crystal & symmetry & case & theory & remark & maximum zone-center phonon frequency (no LO-TO splitting) [cm-1] & lab value \\
\hline
Ga$_{2}$In$_{2}$P$_{3}$Sb & P3m1 & - & GFN1-xTB (tight binding) & without LO-TO splitting & 361 & - \\
ZrO2 & P42/nmc & -1.5% biaxial strain in the (001) plane & PBEsol & without LO-TO splitting & 669 & unstrained ZrO2 (tetragonal, P42/nmc): highest zone-centre phonon = 648 cm⁻¹ (powder, Raman spectroscopy) \\
RhCu3 & Cmmm & -1.5% biaxial strain in the (001) plane & PET-OMAD-S (machine-learned potential) & without LO-TO splitting & 288 & - \\
Al$_{2}$BaBi$_{2}$O$_{12}$Pb$_{3}$ & I4mm & - & SevenNet-0 (machine-learned potential) & without LO-TO splitting & 701 & - \\
Ca$_{2}$O$_{6}$PSb & Fm$\bar{3}$m & external pressure of 12 GPa & MACE-MPA-0 (machine-learned potential) & without LO-TO splitting & 880 & - \\
CHfNTi & P3m1 & - & PET-MAD-S 1.6 (machine-learned potential) & without LO-TO splitting & 727 & - \\
PtSbY & F$\bar{4}$3m & - & PBEsol & without LO-TO splitting & 185 & - \\
AgF$_{2}$K & P$\bar{3}$m1 & - & PBEsol & without LO-TO splitting & 286 & - \\
chalcopyrite As$_{2}$CdSi & I$\bar{4}$2d & under biaxial strain of +4.5% in the (001) plane & r2SCAN & without LO-TO splitting & 379 & - \\
InLi$_{7}$O$_{4}$ & C2/m & - & MACE-MPA-0 (machine-learned potential) & without LO-TO splitting & 808 & - \\
CdO$_{2}$Zn & P4/mmm & +3.6% biaxial strain parallel to (100), zero out-of-plane strain & PBEsol & without LO-TO splitting & 394 & - \\
Ag6CS & P-6m2 & - & PET-OMAD-S (machine-learned potential) & without LO-TO splitting & 456 & - \\
CuZn & Pm$\bar{3}$m & lattice parameters set to AuZn values & PET-OMat-S (machine-learned potential) & without LO-TO splitting & 103 & - \\
Na$_{3}$Nb$_{2}$O$_{9}$Ta & Amm2 & - & MACE-MPA-0 (machine-learned potential) & without LO-TO splitting & 880 & - \\
Mo$_{2}$Se$_{3}$Te & P3m1 & under biaxial strain of -0.5% in the (0001) plane & PBE+D3(BJ) & without LO-TO splitting & 344 & - \\
GaIn$_{3}$Sb$_{4}$ & P$\bar{4}$3m & - & PET-OMat-S (machine-learned potential) & without LO-TO splitting & 179 & - \\
AlB$_{2}$N$_{3}$ & Imm2 & +1.5% [010]/[001] shear strain & PBE & without LO-TO splitting & 937 & - \\
L12 LaPd$_{3}$ & - & - & PBEsol & without LO-TO splitting & 160 & - \\
AuCu3-type YSn3 & Pm-3m & -2.4% uniaxial strain along [111] & PBEsol & without LO-TO splitting & 162 & - \\
AsGa$_{3}$N$_{4}$ & P3m1 & lattice parameters set to InGa$_{3}$N$_{4}$ values & PBEsol & without LO-TO splitting & 640 & - \\
Ge$_{2}$SiSn & I$\bar{4}$2d & - & PET-MAD-S 1.6 (machine-learned potential) & without LO-TO splitting & 382 & - \\
BaCClNS & P2$_{1}$/m & +3% axial strain along [010] at fixed cross-section & PBE & without LO-TO splitting & 2072 & - \\
Pb$_{2}$SSe & Pmmn & external pressure of 1.5 GPa & LDA & without LO-TO splitting & 193 & - \\
Ga$_{2}$InSb$_{3}$ & P3m1 & - & PET-OMat-S+D3(BJ) (machine-learned potential) & without LO-TO splitting & 212 & - \\
CSi$_{5}$ & P$\bar{3}$m1 & - & PBEsol & without LO-TO splitting & 719 & - \\
Fe6Co5Pt & Pmmm & - & SevenNet-l3i5 (machine-learned potential) & doubtful: it relaxed to a cell whose proportions differ from the given one's by over 8%; without LO-TO splitting & 328 & - \\
GeO$_{8}$SiW$_{2}$ & Cmmm & - & MACE-MPA-0 (machine-learned potential) & without LO-TO splitting & 799 & - \\
O$_{3}$PbZr & Amm2 & [010] axis strained uniaxially by +0.75% & PET-OMat-S (machine-learned potential) & without LO-TO splitting & 526 & - \\
Cd & P6/mmm & - & PBE & without LO-TO splitting & 109 & - \\
C$_{5}$Si$_{4}$Sn & P3m1 & - & PET-OMAD-S+D3(BJ) (machine-learned potential) & without LO-TO splitting & 918 & - \\
GaIn$_{2}$P$_{3}$ & Imm2 & [001] axis strained uniaxially by -2.4% & PET-OMat-S (machine-learned potential) & without LO-TO splitting & 351 & - \\
NbRu$_{2}$Ti & P4/mmm & [110] axis strained uniaxially by -2.25% & PBE & without LO-TO splitting & 290 & - \\